At the OFR2 level, PdRuVSi3 [Pmm2, No. 25] shows a mean density of states in a window of roughly ±0.2 eV centred on EF of 0.472 states/eV per atom. At the DFT-PBEsol level, AlRu3Mo4 [Pmmm, No. 47] (same cell size and shape as Ti4Ru3Al) shows a mean density of states in a window of roughly ±0.2 eV centred on EF of 1.396 states/eV per atom. At the MVS level, Cu3Ni2 [Immm, No. 71] shows a mean density of states in a window of roughly ±0.2 eV centred on EF of 0.941 states/eV per atom, a spin polarisation of the electronic states near the Fermi level of -68.43 % and a maximum local spin moment of 0.612 μ_B. At the DFT-r2SCAN level, GaIr3La2Si4 [P-4m2, No. 115] (P = 3 GPa) shows a lattice parameter along the a axis of 4.207 angstrom, a c of 9.978 angstrom, a calculated density of 9.745 g cm⁻³, a mean NN distance of 2.582 angstrom, a minimum first-shell distance around La of 3.187 angstrom and a longest La–neighbour distance in the first coordination sphere of 3.296 angstrom. At the r2SCAN+D3(BJ) level, C4H7I2NS2 [Cc, No. 9] (P = 5 GPa) shows a lattice parameter along the a axis of 14.99 angstrom, a unit-cell edge length b of 5.618 angstrom, a c of 11.55 angstrom, a calculated density of 3.349 g cm⁻³, a mean NN distance of 1.386 angstrom and a minimum first-shell distance around I of 2.596 angstrom. In the lab, C4H7I2NS2 (Cc) shows a = 16.121, b = 5.95, c = 13.105 Å (293 K, X-ray diffraction, on the paper's own axes). According to DFT-PBEsol, Cu2SiTe3 [Cc, No. 9] has a formation energy per atom of -0.05 eV per atom. At the DFT-PBEsol level, TiHf2Si2 [C2/m, No. 12] shows a minimum optical phonon frequency ω_min at the Γ point (imaginary modes negative) of 86.99 cm-1. At the AM05+SOC level, TiMoP2 [P63/mmc] shows a mean density of states in a window of roughly ±0.2 eV centred on EF of 0.506 states/eV per atom. At the DFT-PBEsol level, Cu2NiTi [P2_1/m, No. 11] (remark: without LO-TO splitting) shows a maximum zone-center phonon frequency (no LO-TO splitting) of 289 cm-1. According to HISS, Ni9FeHf2 [P4/mmm, No. 123] has a mean density of states in a window of roughly ±0.4 eV centred on EF of 0.187 states/eV per atom, a spin polarisation of the electronic states near the Fermi level of -7.85 % and a maximum local spin moment of 3.652 μ_B. At the DFT-r2SCAN level, Zr2IrNiGe4 [Pm] (+3% uniaxial strain along [001]) shows a lattice parameter along the a axis of 5.790 angstrom, a unit-cell edge length b of 3.702 angstrom, a c of 6.493 angstrom, a calculated density of 8.635 g cm⁻³, a mean NN distance of 2.511 angstrom and a minimum first-shell distance around Ni of 2.419 angstrom. According to MACE-MPA-0 (machine-learned potential), In4Ga3As4Sb3 [R3m, No. 160] has a formation energy per atom of -0.21 eV per atom.